DFT results

PBE predicts that NaTl (space group No. 123) (ordered, space group P4/mmm) (remark: doubtful) has a relative energy vs. Fd-3m ordering of 42.35 meV per atom.
EAM (force field) gives TaCuAl2 (space group No. 139) (under +3.38% shear between [100] and [001]) a strain energy Es of 1.937 meV per atom and a stress in shear of 1.185 GPa.
PBE predicts that ScNbO4 (space group No. 65) (ε_biax = +2.4% in the (010) plane, all other strains zero) has a computed minimum direct energy gap of 2.143 eV. In experiments on unstrained ScNbO4 (monoclinic wolframite-type, P2/c), the band gap is 4.8 eV (powder, UV-vis diffuse reflectance).
r²SCAN+rVV10 predicts that In3PAs2 (space group No. 44) has a lowest ω_opt(Γ) (< 0 if imaginary) of 53.92 cm-1.
PBEsol gives TiV2RuO6 (space group R3) (+0.5% biaxial strain in the (0001) plane) a DOS near EF (about ±0.2 eV) of 0.486 states/eV per atom, a spin polarization near the Fermi level of 77.15 %, a maximum spin magnetic moment on a single atom of 1.657 Bohr magnetons, a strain energy Es of 0.291 meV per atom and a mean in-plane normal stress in the tension-positive convention of 1.055 GPa.
optB88-vdW predicts that Mg4PbSiO8 (space group F-43m) has an enthalpy of formation of -2.63 eV atom⁻¹.
PBEsol gives ordered Sn0.125Ge0.75Si0.125 (space group No. 8) (-1.5% (001) biaxial strain) a maximum distance from Sn to its first-shell neighbors of 2.593 Å and a strain component in the direction normal to (001) of 1.027 %.
MACE-MPA-0 (machine-learned potential) gives Ti2PdCoSi4 (space group No. 6) a bulk elastic modulus of 129 GPa.
PBEsol gives Mg3Al2O6 (space group No. 160) (P = 4 GPa) a computed band gap of 3.73 eV.
PBE gives 1H-CaAlSi (ε_biax = +1.5% in the (0001) plane, all other strains zero) a computed band gap of 0.00 eV. As measured, unstrained CaAlSi (P-6m2) has a band gap of 0 eV (a metal, no gap).
PBE predicts that ordered Cd2P3I0.5Cl0.5 (space group No. 5) has an electron effective mass of 0.32 m₀.
GFN1-xTB (tight binding) gives SnSi5 (space group Imm2) (-3% biaxial strain in the (001) plane, other dimensions held) a lowest ω_opt(Γ) (< 0 if imaginary) of 55.94 cm-1.
r2SCAN predicts that Sc3AlIn2N6 (space group No. 157) has a lowest ω_opt(Γ) (< 0 if imaginary) of 133.2 cm-1, a mean clamped-ion dielectric constant of 6.034 and a directionally averaged long-wavelength refractive index of 2.457.
PET-OMAD-S (machine-learned potential) predicts that Ti8C5 (space group R-3m) (-1.5% uniaxial strain along [0001]) has a volume per atom of 12.0 Å³ per atom.
r2SCAN gives AuCu2Sn3 (space group No. 8) (-0.75% (001) biaxial strain) a volume per atom of 20.0 Å³ per atom.
PBE predicts that rock-salt YbSe (space group No. 225) has a volume per atom of 25.2 Å³ per atom. Measurements on it find a volume of 22.67 Å³/atom (diffraction).
PBE predicts that an atomically thin sheet of ZrSSe (isotropic in-plane strain of +1%) (remark: doubtful) has an ionization energy of 5.89 eV.
PBEsol gives PtPdNi2Si4 (space group No. 6) (+0.8% (001) biaxial strain) a computed band gap of 0.00 eV.
MACE-MPA-0 (machine-learned potential) predicts that Zn4SnSiO8 (space group P2/m) has a lowest ω_opt(Γ) (< 0 if imaginary) of -33.87 cm-1.
MS2 gives Bi4AsO4Br (space group No. 12) (remark: doubtful: the gap is so narrow that the bands may be crossed or inverted) a computed minimum direct energy gap of 0.329 eV.
PBE predicts that NaLaHf2Se6 (space group No. 38) has a theoretical density of 5.749 g/cc, an average nearest-neighbor distance ⟨dNN⟩ of 2.680 Å, an a-axis lattice constant of 10.41 Å, a b of 7.242 Å, a unit-cell edge length c of 7.604 Å and a mean Se-site bond distance (CN = 2) of 2.630 Å.
BLYP predicts that MgCd3Zn2Te6 (space group No. 156) has an enthalpy of formation of -0.59 eV atom⁻¹.
PBEsol predicts that ordered Cd0.25Zn0.75Se0.5Te0.5 (space group No. 6) has a volume per atom of 26.4 Å³ per atom.
HSE03 predicts that AgCrSe2 (space group R3m) (spins alternating (0001) planes) has a maximum spin magnetic moment on a single atom of 3.124 Bohr magnetons. In the lab, AgCrSe2 (R3m) shows an ordered moment of 2.7 μB (for Cr, neutron diffraction).
PBE gives TiMoC (space group No. 160) an in-plane ρ0 × λ (⊥ c) of 14.69 10⁻¹⁶ Ω m² and a ρλ along the c-axis of 12.00 10⁻¹⁶ Ω m².
AM05 gives V6RuGe (space group Pm-3) an enthalpy of formation of -0.32 eV atom⁻¹.
PET-OMAD-S (machine-learned potential) gives ordered Mg0.25Cd0.25Zn0.5Te (space group No. 6) a volume per atom of 30.8 Å³ per atom.
GW (G₀W₀@PBEsol) predicts that wurtzite MgO (space group P63mc) has a computed band gap of 5.69 eV. Experimentally, MgO (phase not stated) has a band gap of 7.8 eV (bulk value, approximate).
PBE gives ordered In0.5Al0.5N (space group No. 156) (P3m1-type order, 38% pairs of dissimilar atoms) a computed band gap of 0.52 eV. In experiments on In0.5Al0.5N (alloy, wurtzite, P63mc), the optical gap is 2.56 eV (film, sputtered on sapphire, degenerate n-type 10^20-10^21 cm-3, Burstein-Moss shifted).
PBEsol predicts that Mn2Ta2O7 (space group Fd-3m) (no spin) has an E − EFM (FM-initialized reference) of 2993 meV per Mn atom.
PBEsol gives Si5C3Ge2 (space group No. 119) (+3.6% uniaxial deformation along [001]) a ⟨ε⊥⟩ of -1.263 %.
r2SCAN gives SiO2 (space group No. 180) (+1% uniaxial deformation along [0001]) an electron effective mass of 0.52 m₀. Measurements on SiO2 (amorphous) find an electron mass of 0.5 m_e (film, tunnelling effective mass, thermally grown thin oxide, Fowler-Nordheim tunnelling).